Computed values

Formula & Space group & expt. & Theory & Formation energy [eV per atom] \\
\hline
Sr2NBr & R-3m & - & HSE06 & -1.3 \\
famatinite Cu3SbS4 & I-42m & formation enthalpy = -248 kJ/mol (powder, 298 K, EMF) & r2SCAN+rVV10 & -0.3 \\
CuAlCl4 & I-4 & - & r2SCAN+rVV10 & -1.4 \\
KAg4I5 & P3m1 & - & HSEsol & -0.6 \\
ErCl3 & P63/m & ErCl3 (C2/m): formation enthalpy = -998.7 kJ/mol (298 K) & r2SCAN & -2.6 \\
cubic double perovskite Sr2AlNbO6 & - & - & r2SCAN & -3.3 \\
Ba2ZnI4F2 & P-4m2 & - & r2SCAN & -2.3 \\
AgAuSe & Pbcm & - & r2SCAN+rVV10 & 0.0 \\
elpasolite Cs2NaScF6 & Fm-3m & - & r2SCAN & -3.6 \\
Mn3Si & P63/mmc & Mn3Si (Fm-3m): formation enthalpy = -0.268 eV/atom (298 K) & PBE & -0.2 \\
Mo2IBrCl4 & Amm2 & - & r2SCAN+U+rVV10 & -1.1 \\
U3Pt7 & I4/mmm & - & r2SCAN & -0.9 \\